[r²SCAN] monoclinic Al2CuYb [#12]: unit cell dimension a = 9.375 Å, unit cell dimension b = 5.414 Å, lattice parameter c = 8.944 Å
[BLYP] TaNb4TiC3 [Cm], neutral Ta vacancy, 36-atom cell: density of states within about 0.4 eV of the Fermi energy = 0.586 states/eV per atom
[PET-OMat-S (machine-learned potential)] rhombohedral AlGa2Ni4Y(11-20) slab [#166], film 10.0 angstroms in thickness: γ_surf = 1.47 J/m^2
[optB88-vdW] trigonal ordered PtS0.2Se1.8 [#156], neutral interstitial Se, 45-site supercell, all Δμ = 0 relative to the elemental phases (remark: doubtful: it includes the strain energy of another functional's geometry): E_form = 2.42 eV
[vdW-DF2] trigonal Cl6CsMnV [#149], neutral interstitial Cs, 27-site supercell, all Δμ = 0 relative to the elemental phases (remark: doubtful: it includes the strain energy of another functional's geometry): E_form = -2.98 eV
[r2SCAN+rVV10] tetragonal Cu3Mg4Rh [#123], Au replacing Rh, substitution level 1/4: substitutional energy = -0.20 eV
[DFT-LDA] tetragonal AgAl5Ni4(101) slab [#123], film 11.3 angstroms in thickness: work function = 4.35 eV
[BEEF-vdW] orthorhombic NiScSi3(100) slab [#65], film 5.7 angstroms in thickness (remark: doubtful: it includes the strain energy of another functional's geometry): γ_surf = 1.59 J/m^2
[rVV10] tetragonal AsSU(001) slab [#129], film 7.9 angstroms in thickness: γ_surf = 0.81 J/m^2
[HSE] orthorhombic BrClLi4O [#63]: mean interatomic distance between chlorine and its 9 nearest neighbouring atoms = 2.748 Å
[GGA-PBEsol] monoclinic silver selenite (Ag2SeO3) [#14], P replacing O (site 3 of 3), with 4.17% phosphorus: net spin magnetization integrated over the cell = 0.966 μ_B, maximum site-projected spin moment = 0.129 μ_B
[r²SCAN] wurtzite-derived magnesium germanium nitride, Zn replacing Ge, substitution level 1/8: calculated widest band gap in the vicinity of the Fermi level = 2.627 eV, calculated energy separation between the highest filled and lowest empty states = 0.220 eV [measured: MgGeN2 (Pna21): band gap 4.28 eV (film, optical transmittance)]
[r²SCAN] orthorhombic Cr3V2W(100) slab [#65], film 8.3 angstroms in thickness: work function = 4.83 eV
[r2SCAN+D3(BJ)-ATM] cubic Nb15Ti [#221]: density of states within about 0.4 eV of the Fermi energy = 1.406 states/eV per atom
[r²SCAN] cubic GeV [#198]: formation energy per atom = -0.26 eV per atom
[r²SCAN] rhombohedral Fe2MnNi(11-20) slab [#166], film 7.3 angstroms in thickness: density of states within about 0.2 eV of the Fermi energy = 0.760 states/eV per atom, spin polarization near E_F = -56.69 %, maximum site-projected spin moment = 4.161 μ_B
[GGA-PBEsol] rhombohedral F6NiPt [#148], neutral Cu at an interstitial site, 32-atom simulation cell: largest displacement of a host atom = 0.147 Å
[r²SCAN] monoclinic Mg2SSe4Zn3(010) slab [#8], film 6.0 angstroms in thickness: γ_surf = 0.52 J/m^2
[r2SCAN+rVV10] rhombohedral NiRuSi2Ta2 [#160], neutral vacant Ta site (next to 1 Ni and 3 Ru), 24-atom simulation cell: net spin magnetization integrated over the cell = 0.912 μ_B, maximum site-projected spin moment = 0.171 μ_B
[GGA-PBEsol] tetragonal Ge4Pd5Pt4 [#87]: elastic stiffness constant C33 = 271.0 GPa, elastic stiffness constant C44 = 60.92 GPa, Poisson's ratio (Voigt–Reuss–Hill average) = 0.381, isotropic aggregate V_P = 4.265 km/s, transverse acoustic velocity v_T in polycrystalline form = 1.868 km/s, Debye temperature from elastic constants = 254.9 K
[revTPSS] monoclinic ordered MoS0.5Se1.5 [#6] (remark: doubtful: it includes the strain energy of another functional's geometry): formation energy per atom = -0.63 eV per atom
[r²SCAN] cubic AlIrPdZr [#216]: unit cell dimension a = 6.377 Å
[r²SCAN] rhombohedral Ga4IrRh2Sr [#166]: calculated electronic band gap = 0.00 eV
[PET-OMat-S (machine-learned potential)] monoclinic AlAsSZn [#8]: compression modulus = 64 GPa
[GGA-PBEsol] hexagonal Ge2Pd6S [#189]: density of states within about 0.4 eV of the Fermi energy = 0.369 states/eV per atom
[vdW-DF] tetragonal AlS4SrV [#125]: magnetization M = 0.29 μB per atom
[r2SCAN+D3(BJ)] tetragonal tristrontium silicate (Sr3SiO5) [#130], In replacing Sr (6-fold site), substitution level 1/12: calculated energy separation between the highest filled and lowest empty states = 0.752 eV
[HSE] Pt3S2Te4, nanosheet: electron affinity = 4.16 eV
[HSE] trigonal CeLi2N2 [#164], C replacing N, substitution level 1/12: calculated widest band gap in the vicinity of the Fermi level = 1.435 eV, calculated energy separation between the highest filled and lowest empty states = 0.825 eV, net spin magnetization integrated over the cell = 1 μ_B, maximum site-projected spin moment = 0.319 μ_B
[HSE06+D3(BJ)] triclinic Au2N4SeTe [#1]: directionally averaged hole effective mass (harmonic mean) = 1.406 m₀, ΔE_mix vs. P-1 AuN2Te and P-1 AuN2Se = 1.127 meV/atom
[r2SCAN+D3(BJ)-ATM] epsilon-indium monoselenide, Al replacing Se (site 1 of 2), substitution level 1/16 (remark: doubtful: the moment doesn't fit the electron count, so bands are partly filled on this k-mesh): net spin magnetization integrated over the cell = 0.767 μ_B, maximum site-projected spin moment = 0.165 μ_B
[HSE] monoclinic AsI5Pb4 [#12]: unit cell dimension a = 20.18 Å, unit cell dimension b = 4.541 Å, lattice parameter c = 9.132 Å, density = 6.269 g cm⁻³, nearest-neighbor distance averaged over all atoms = 3.132 Å, β angle of the conventional unit cell = 103.1 degrees